BaSeO3 [P21/m] was studied in HSE, where its calculated band gap equals 5.4 eV.

Nb3B2 [P4/mbm] was studied in r²SCAN, where its average volume per atom equals 13 Å^3/atom.

Within r²SCAN, the (10-11) surface plane of hexagonal NbSi2 is found to have a r2SCAN molecular adsorption energy of H2O of -0.29 eV.

Within r2SCAN, against HSE06's band edges, interstitial Pd in SnWO4 [Pnna] is found to have a donor energy level below the bottom of the conduction band of 0.82 eV and a deepest defect energy level (above the VBM or below the CBM, whichever is closer) of 0.99 eV.

Within r²SCAN, wolframite-type ScTaO4 [P2/c] is found to have a total magnetic moment per atom of 0.0 μB/atom.

Within GGA-PBEsol, MnP-type CrP [Pnma] is found to have a ΔE_f of -0.7 eV atom⁻¹. When it is measured, the formation enthalpy is -124.2 kJ/mol (298.15 K, chemical vapour transport equilibria).

The (100) surface plane of cubic Ti4C3N [Pm-3m] was studied in RPBE, where its nitrogen adsorption energy calculated with the RPBE functional equals 0.19 eV.

tetragonal Ag2MgGeTe4 [I-42m] was studied in r²SCAN, where its optical dielectric constant calculated with r2SCAN equals 10.22.